Computed values

We ran DSH on Cd$_3$PBrI$_2$ (Pm, no. 6) (-1.5% uniaxial strain along [010]) and found that its computed E$_{gap}$ is 2.77 eV.
When BaAgZn$_2$ (R$\bar{3}$m, no. 166) is calculated with LDA, the computed E$_{gap}$ is 0.00 eV.
When MnCoIrSn (Pmmm) is calculated with OFR2, the computed E$_{gap}$ is 0.00 eV.
We ran HSE12 on TaNbTe$_2$ (P$\bar{6}$2m, no. 189) and found that its computed E$_{gap}$ is 0.00 eV.
We ran B1WC on CsTiO$_6$Cl (P312, no. 149) (+2.4% biaxial strain in the (0001) plane, other dimensions held) and found that its computed E$_{gap}$ is 2.54 eV.
We ran PBEsol on Hf$_5$Ru$_3$ (P4/mmm, no. 123) and found that its computed E$_{gap}$ is 0.00 eV.
We ran DD-r2SCANH on Cu$_2$Ga$_2$SeTe$_3$ (C2, no. 5) and found that its computed E$_{gap}$ is 1.16 eV.
When Hf$_2$NbCN$_2$ (I4/mmm, no. 139) is calculated with HSE06, the computed E$_{gap}$ is 0.00 eV.
When In$_6$P$_3$As$_2$Sb (Pmm2, no. 25) is calculated with HSEsol, the computed E$_{gap}$ is 0.63 eV.
We ran B3PW91 on LaSeF (P4/nmm) (on the lattice of LaSF) and found that its computed E$_{gap}$ is 2.21 eV. In the lab, unstrained LaSeF (P4/nmm) shows a band gap of 2.2 eV.
When Ge$_3$SnTe$_4$ (R$\bar{3}$m, no. 166) is calculated with HSE06, the computed E$_{gap}$ is 0.34 eV.
We ran OFR2 on CaSnS$_2$ (P4/mmm, no. 123) and found that its computed E$_{gap}$ is 0.00 eV.
We ran HSE12s on D03 Fe$_3$Ga and found that its computed E$_{gap}$ is 0.00 eV.
We ran MS-PBEl on SrLaAg$_2$Ga$_2$ (P$\bar{3}$m1, no. 164) and found that its computed E$_{gap}$ is 0.00 eV.
We ran HSE06 on MgCdZnS$_3$ (P1, no. 1) and found that its computed E$_{gap}$ is 3.29 eV.
We ran HISS on Pb$_2$HfZrO$_6$ (P1, no. 1) (at 6 GPa) and found that its computed E$_{gap}$ is 4.18 eV.